According to PBEsol, ordered Cd₀.₂₅Zn₀.₇₅O (C2/m, #12) (fixed MgZn₃O₄ cell) has a computed smallest direct gap of 0.922 eV. Experiment gives Cd0.25Zn0.75O (alloy, P63mc) a band gap of 2.46 eV (film, near-band-edge luminescence).

According to PBE, ordered Ge₀.₅Sn₀.₅O₂ (Cmmm, #65) (remark: doubtful) has a mean electronic relative permittivity of 4.915.

At the HSE06@PBE level, AgLiClBr (P3m1, #156) ((10-10) biaxial strain, ε_∥ = +3%, ε_⊥ = 0) shows a computed band gap of 3.34 eV.

At the r2SCAN level, the copper zinc hydride CuZnH₂ (P4/mmm, #123) shows a density of states within about 0.2 eV of the Fermi level of 0.217 states/eV per atom and a mean Fermi velocity of 9.232 10⁵ m/s.

According to PBEsol, Ga2AlBN4 (R3m) has a computed band gap of 2.82 eV.

According to revPBE+D3(BJ), CaSe (Fm-3m) (on the lattice of CaS) has a computed smallest direct gap of 2.927 eV. As measured, unstrained CaSe (NaCl type, Fm-3m) has a smallest direct gap of 4.9 eV (single crystal, 2 K, direct gap at X point).

According to r2SCAN, TiZrCN (R3m, #160) has a density of 6.100 g/cm³, a mean distance to the nearest neighbour of 2.214 Å, a lattice constant a of 3.170 Å, a lattice constant c of 15.49 Å and a mean distance from the Ti site to its 6 nearest neighbours of 2.197 Å.

According to PBE, the titanium nickel silicide Ti₃NiSi₄ (Pm, #6) (-1.5% [001] uniaxial strain) has a volume of 14.2 Å³ per atom.